At the PET-OMat-S (machine-learned potential) level, LaAg4Al2 (I4/mmm, no. 139) shows a Hill-averaged shear modulus GH of 27.45 GPa, a polycrystalline Young's modulus (Hill) of 73.87 GPa, a c11 of 119.8 GPa, a c12 of 75.81 GPa, a c13 of 40.52 GPa and a c33 of 163.7 GPa.
According to r²SCAN+SOC, TiAu3 (I4/mmm, no. 139) has a N(E) within ~0.2 eV of EF of 0.735 states/eV per atom and an average electron speed at the Fermi level of 3.554 10⁵ m/s.
At the PET-MAD-S 1.6 (machine-learned potential) level, SrLaPSe (R3m) (+1.6% biaxial strain in the (0001) plane) shows a ΔE vs. the undeformed cell of 4.688 meV/atom and an average in-plane stress (tensile positive) of 1.553 GPa.
According to TASK, vacancy-ordered double perovskite Cs2HfCl6 has a calculated Eg (direct) of 5.465 eV. Experiment gives it an optical gap of 5.6 eV (powder, photoluminescence excitation maximum of the intrinsic 375 nm emission).
At the HSE06 level, CaCdVO4 (Cm) (remark: doubtful) shows a reciprocal of the direction-averaged inverse hole effective mass of 2.253 m₀.
According to LDA, In2Se (P-3m1, no. 164) (-1.5% (11-20) biaxial strain, out-of-plane dimension fixed) has a lowest ω_opt(Γ) (< 0 if imaginary) of 97.02 cm-1.
According to r²SCAN+rVV10+SOC, BaMgCu2 (R-3m) has an enthalpy of formation of -0.01 eV per atom.
According to Stillinger-Weber (force field), ZnTe (P6_422, no. 181) (uniaxial strain ε = +2.25% along [0001]) (remark: doubtful: it relaxed to a cell whose proportions differ from the given one's by over 8%) has a ΔE vs. the undeformed cell of 2.552 meV/atom and a uniaxial stress (+ tensile, − compressive) of 1.465 GPa.
At the r2SCAN level, ordered Zr2BTe0.5Se0.5 (P-6m2, no. 187) (keeping the Zr4C2TeSe lattice) shows an average nearest-neighbor distance ⟨dNN⟩ of 2.503 angstrom and a mean distance d_avg of the 6 nearest atoms from the B site of 2.393 angstrom.
At the optB88-vdW level, CaPbCl4 (P4/mmm, no. 123) shows a bulk modulus K of 41 GPa.
According to PBEsol, spinel ZnSc2O4 has a calculated Eg (direct) of 3.012 eV.
According to LDA, Na2GeBr4 (Cmmm, no. 65) (keeping the Na2SnBr4 lattice) has a calculated band gap Eg of 2.38 eV.